Q: What does PBEsol give for an atomically thin sheet of ordered Sn0.5Ge0.5Te?
A: The lattice constant a is 4.318 Å, the lattice constant b is 4.415 Å, the mean distance to the nearest neighbour is 2.793 Å and the height between the outermost atoms is 3.051 Å.

Task: estimate the PET-OMAD-S (machine-learned potential) result for LiAuSb (space group F-43m).
Answer: volume 21.1 Å³ per atom

Task: estimate the PBEsol result for ordered In0.5Al0.5Bi (space group F-43m, no. 216).
Answer: density 6.662 g/cm³, mean distance to the nearest neighbour 2.798 Å, lattice constant a 13.07 Å and mean distance from the Bi site to its 4 nearest neighbours 2.831 Å

Q: What does HSE06@PBE give for ordered SrHf0.5Zr0.5N2 (space group C2/m, no. 12) (uniaxial strain ∥ [100]: +3%)?
A: The calculated band gap is 1.20 eV.

Q: What does PBE give for spinel ZnNi2O4 (non-spin-polarized) (remark: doubtful: it includes the strain energy of another functional's geometry)?
A: The energy relative to the ferromagnetic start is 123.6 meV per Ni atom.

Task: estimate the LDA result for an atomically thin sheet of Si3H (both in-plane lattice constants changed by -2%).
Answer: ionization potential 4.50 eV

Task: estimate the PBEsol result for Co3Pd3In2Bi2 (space group Pmm2, no. 25).
Answer: volume 17.7 Å³ per atom

Q: What does AM05 give for Nb4CrN5 (space group R-3m, no. 166)?
A: The calculated band gap is 0.00 eV.

Task: estimate the PBEsol+SOC result for TaNbN2 (space group P-6m2) (remark: doubtful).
Answer: density of states within about 0.2 eV of the Fermi level 0.074 states/eV per atom

Q: What does PBE give for Mn3Co2O5 (space group R-3m, no. 166) (biaxially strained by -0.75% in the (11-20) plane)?
A: The net magnetic moment is 1.83 μB per atom.

Task: estimate the LDA result for MnVO4 (space group Cmcm, no. 63) (uniaxial strain ∥ [100]: +1.5%).
Answer: density of states within about 0.4 eV of the Fermi level 0.426 states/eV per atom, spin polarisation near the Fermi level -69.86 %, largest spin moment on one atom 1.943 μB, energy relative to the unstrained cell 1.284 meV/atom and uniaxial stress, positive in tension 2.669 GPa

Q: What does LDA give for SrAl2HfO6 (space group R32, no. 155) (remark: doubtful: it includes the strain energy of another functional's geometry)?
A: The formation energy is -3.54 eV per atom.

Task: estimate the mBJ result for Bi3AlO6 (space group R3, no. 146) (remark: doubtful).
Answer: hole mass (harmonic mean over directions) 1.880 m_e

Task: estimate the PBEsol result for PtMn (space group P4/mmm, no. 123) (biaxially strained by -0.5% in the (110) plane) (remark: not the ground state).
Answer: volume 14.4 Å³ per atom
When unstrained PtMn (P4/mmm) is measured, the volume is 13.79 Å³/atom (diffraction).

Task: estimate the PBEsol result for ScTa (space group P4/mmm).
Answer: density of states within about 0.2 eV of the Fermi level 1.188 states/eV per atom

Task: estimate the WC result for cubic BaF2 (space group Fm-3m).
Answer: Poisson's ratio (Hill average) 0.313, longitudinal speed of sound in a polycrystal 4.382 km/s, transverse speed of sound in a polycrystal 2.288 km/s and elastic Debye temperature 283.4 K
In experiments on it, the Poisson's ratio is 0.309 (298 K, adiabatic, Hill average of single-crystal elastic constants, ultrasonic), the longitudinal speed of sound is 4.342 km/s (fluorite, 298 K, Hill average, pulse superposition), the transverse speed of sound is 2.284 km/s (fluorite, 298 K, Hill average, pulse superposition) and the Debye temperature is 283 K (cubic).

Task: estimate the PBEsol result for ordered ZnS0.75Se0.25 (space group P3m1, no. 156) (biaxially strained by +1% in the (0001) plane).
Answer: volume 20.3 Å³ per atom

Q: What does LDA give for Pd (space group Fm-3m)?
A: The density of states within about 0.2 eV of the Fermi level is 2.134 states/eV per atom, the mean Fermi velocity is 2.952 10⁵ m/s, the shear modulus (Hill average) is 56.02 GPa, the Young's modulus (Hill average) is 155.7 GPa, the elastic constant C11 is 274.4 GPa and the elastic constant C12 is 215.3 GPa.
Experiment gives it a shear modulus of 43.5 GPa (fcc), a Young's modulus of 117 GPa (99.5% purity), a C11 of 222.13 GPa (single crystal, 293 K, ultrasonic) and a C12 of 176 GPa (fcc, 298 K).

Q: What does r2SCAN give for an atomically thin sheet of aluminum chloride (both in-plane lattice constants changed by +3%)?
A: The lowest optical phonon at the zone centre (negative if imaginary) is 101.2 cm⁻¹.

Q: What does LAK give for ordered Cd0.5Mg0.5Pt2 (space group P-6, no. 174)?
A: The density of states within about 0.2 eV of the Fermi level is 0.437 states/eV per atom.

Q: What does PBE give for beta-lithium aluminide (uniaxial strain ∥ [001]: +1%) (remark: without LO-TO splitting)?
A: The highest zone-center phonon frequency is 359 cm⁻¹.

Task: estimate the PET-OMat-S (machine-learned potential) result for TiPtNi (space group Imm2, no. 44) (remark: without LO-TO splitting).
Answer: highest zone-center phonon frequency 231 cm⁻¹

Q: What does LDA give for ordered TiS1.25Se0.75 (space group P3m1, no. 156) (P3m1 site ordering, fraction of unlike pairs = 10%) (remark: doubtful: it includes the strain energy of another functional's geometry)?
A: The energy relative to the P3m1 order with 25% unlike pairs is 0.578 meV/atom.

Task: estimate the PBE+rVV10L result for an atomically thin sheet of manganese thiogallate.
Answer: density of states within about 0.2 eV of the Fermi level 0.282 states/eV per atom, spin polarisation near the Fermi level 16.16 % and largest spin moment on one atom 3.955 μB